Computed values

Within PBEsol, InB5N3As3 in Cm is found to have a formation energy per atom of -0.19 eV atom⁻¹.
Li5GeP3 in C2/c was studied in PBE, where its formation energy per atom equals -0.54 eV atom⁻¹.
Within PBE, Mn3FeP8 in P2/m, no. 10 is found to have a formation energy per atom of -0.47 eV atom⁻¹.
HgInAl in F-43m was studied in SevenNet-0 (machine-learned potential), where its formation energy per atom equals 0.14 eV atom⁻¹.
LiPd2Sn2 in P4/nmm, no. 129 was studied in SevenNet-0 (machine-learned potential), where its formation energy per atom equals -0.41 eV atom⁻¹.
Within PET-OMAD-S (machine-learned potential), WC in R3m, no. 160 (remark: doubtful: it includes the strain energy of another functional's geometry) is found to have a formation energy per atom of 0.00 eV atom⁻¹. Experiment gives WC (P-6m2) a formation enthalpy of -39 kJ/mol (298 K).
Within SevenNet-l3i5+D3(BJ) (machine-learned potential), GaAlB2N4 in Amm2, no. 38 is found to have a formation energy per atom of -0.88 eV atom⁻¹.
Within PBE+D3(BJ), GeO2 in C2/c, no. 15 is found to have a formation energy per atom of -1.49 eV atom⁻¹. Experimentally, GeO2 (phase not stated) has a formation enthalpy of -1.86 eV/atom (298 K).
Within PBEsol, TaVSe5 in Pm is found to have a formation energy per atom of -0.36 eV atom⁻¹.
Within SevenNet-0 (machine-learned potential), InLi3O2 in R-3m, no. 166 (remark: doubtful: it relaxed to a cell whose proportions differ from the given one's by over 8%) is found to have a formation energy per atom of -1.25 eV atom⁻¹.
Within PW91, ZrTiO4 in P-4m2, no. 115 is found to have a formation energy per atom of -3.21 eV atom⁻¹. In experiments on ZrTiO4 (alloy, Pbcn), the formation enthalpy is -2024 kJ/mol (298.15 K, oxide-melt solution calorimetry).
Within PBE, CsLuF4 in R-3m, no. 166 is found to have a formation energy per atom of -3.56 eV atom⁻¹.